Compound & Symmetry & Case & Method & Remark & Result & measured \\
\hline
HfZr2TiN4 & C2/m & - & r2SCAN & - & volume 11 Å³ per atom & - \\
As2Te3 & - & sheet, +1.5% uniaxial strain along a shortest lattice vector, other dimensions held & PBE & - & ionization potential 4.7 eV & - \\
ordered In$_{0.5}$Al$_{0.5}$As$_{0.25}$Sb$_{0.75}$ & No. 25 & - & SevenNet-l3i5 (machine-learned potential) & - & energy of formation -0.2 eV per atom & - \\
CaAgP & P-62m & +1.5% uniaxial strain along [0001] & PBE & - & calculated band gap 0.0 eV & - \\
ordered Hg$_{0.375}$Zn$_{0.625}$O & No. 6 & - & PBE & - & energy of formation -0.9 eV per atom & - \\
TaAg$_{3}$ & No. 221 & - & MS2 & - & density of states within about 0.2 eV of the Fermi level 1.738 states/eV per atom; mean Fermi velocity 2.220 10⁵ m/s & - \\
3C-silicon carbide & - & - & SCAN & - & volume 10 Å³ per atom & volume = 10.35 Å³/atom (diffraction) \\
1T-platinum diselenide & No. 164 & - & LDA & - & volume 19 Å³ per atom & volume = 20.18 Å³/atom (diffraction) \\
indium monotelluride (InTe) & No. 194 & ε$_{biax}$ = -2.4% in the (0001) plane & PET-OMAD-S+D3(BJ) (machine-learned potential) & - & energy relative to the unstrained cell 7.658 meV/atom; mean in-plane stress, positive in tension -1.637 GPa & - \\
NaMnH$_{3}$ & No. 221 & - & PBEsol & not the ground state & lattice constant a 3.693 Å; density 2.669 g/cm³; mean distance to the nearest neighbour 1.999 Å; shortest distance from H to its first shell of neighbours 1.846 Å; longest distance from H to its first shell of neighbours 1.846 Å & - \\
PtPdNi$_{2}$Ge$_{4}$ & No. 6 & ε$_{biax}$ = -2% in the (001) plane & r2SCAN & - & volume 15 Å³ per atom & - \\
w-aluminum nitride & - & - & mBJ+SOC & - & calculated band gap 5.2 eV & band gap = 6.3 eV (2H wurtzite, direct) \\
wurtzite AlP & P63mc & -2.4% biaxial strain in the (11-20) plane & PBE0@PBE & - & calculated smallest direct gap 3.651 eV & unstrained AlP (zincblende, F-43m): smallest direct gap = 3.63 eV (at zone centre, extrapolated to 0 K) \\
hafnium silicate (HfSiO$_{4}$) & No. 187 & ε$_{biax}$ = -2% in the (10$\bar{1}$0) plane & r2SCAN & - & lowest optical phonon at the zone centre (negative if imaginary) -84.99 cm⁻¹; mean electronic relative permittivity 2.165; long-wavelength refractive index (mean over directions) 1.471 & unstrained HfSiO4 (phase not stated): electronic permittivity = 3.8 \\
Li$_{2}$AuAs & No. 225 & - & LDA & - & energy of formation -0.5 eV per atom & - \\
brookite titanium dioxide & No. 61 & applied [010]–[001] shear of +1.8% & LAK & - & calculated smallest direct gap 2.830 eV & unstrained TiO2 (brookite, Pbca): band gap = 3.2 eV (direct) \\
Sb$_{3}$GaSe$_{4}$Te$_{2}$ & - & two-dimensional structure, in-plane strain: +1.5%, biaxial & PBE & doubtful & electron affinity 4.6 eV & - \\
zinc-blende gallium nitride & - & - & PET-OMat-S (machine-learned potential) & doubtful: it includes the strain energy of another functional's geometry & energy relative to the P63mc structure -276.6 meV/atom & - \\
LiZn & No. 166 & under 3 GPa pressure & AM05 & - & volume 13 Å³ per atom & LiZn (Fd-3m) at ambient pressure: volume = 15.14 Å³/atom (diffraction) \\
FeMnGe & No. 194 & - & PBEsol & - & net moment 1.5 μB per atom & - \\
Cs$_{2}$PbMgBr$_{6}$ & No. 123 & - & PBEsol & - & hole mass (harmonic mean over directions) 0.185 m_e & - \\
ordered In$_{0.5}$Ga$_{0.5}$N & No. 156 & +1.5% [1$\bar{1}$00] uniaxial strain & r2SCAN & - & lowest optical phonon at the zone centre (negative if imaginary) 107.3 cm⁻¹ & - \\
PtS2 & Pa-3 & - & optB88-vdW & - & transverse speed of sound in a polycrystal 2.341 km/s; elastic Debye temperature 302.8 K & - \\
FeNiSi$_{4}$ & No. 166 & - & MACE-MPA-0 (machine-learned potential) & - & lowest optical phonon at the zone centre (negative if imaginary) 77.72 cm⁻¹ & - \\